Calculated properties

We ran PBEsol on Ba₃SiAlSn₂ [Imm2] (remark: without LO-TO splitting) and found that its highest phonon wavenumber at q = 0 (without LO–TO splitting) is 381 cm-1.
We ran vdW-DF2 on strontium metaniobate [P3̄1m] (under biaxial strain of -0.8% in the (0001) plane) (remark: doubtful) and found that its reciprocal of the direction-averaged inverse hole effective mass is 3.506 mₑ.
We ran PBEsol on PAuF₆ [Fm3̄m] and found that its E_form is -1.9 eV per atom.
We ran r²SCAN+D3(BJ) on Sb₂As₂Te₃ [Pm] (at 3 GPa) and found that its a-axis lattice constant is 7.083 Å, its lattice parameter b is 4.090 Å, its lattice constant c is 13.24 Å, its density is 6.832 g/cm³, its average nearest-neighbour interatomic distance is 2.834 Å and its minimum first-shell distance around As is 2.720 Å.
We ran PBEsol on Cs6O2ClBr [Cmmm] and found that its density is 4.394 g/cm³, its average nearest-neighbour interatomic distance is 3.015 Å, its a-axis lattice constant is 10.95 Å, its lattice parameter b is 10.96 Å, its lattice constant c is 5.946 Å and its ⟨dNN⟩ (Cs site, 2-fold coordination) is 2.893 Å.
We ran GAM on Zn₂Cu₄SiGeSe₆Te₂ [Pm] (+3.6% shear deformation between [010] and [100]) (remark: doubtful: the gap is so narrow that the bands may be crossed or inverted) and found that its calculated band gap is 0.1 eV.
We ran mTASK on Mg₅TeSe₄ [Immm] (under biaxial strain of +2% in the (100) plane) and found that its electron effective mass m* is 0.35 mₑ.
Measurements on C9H11NO3 (P1) find a = 4.801, b = 6.552, c = 7.505 Å (single crystal, 173 K, single-crystal X-ray diffraction, on the paper's own axes). When C9H11NO3 [P1] (at 1 GPa) is calculated with rVV10, the a-axis lattice constant is 4.612 Å, the lattice parameter b is 6.491 Å, the lattice constant c is 7.003 Å, the density is 1.481 g/cm³, the average nearest-neighbour interatomic distance is 1.135 Å and the minimum first-shell distance around N is 1.030 Å.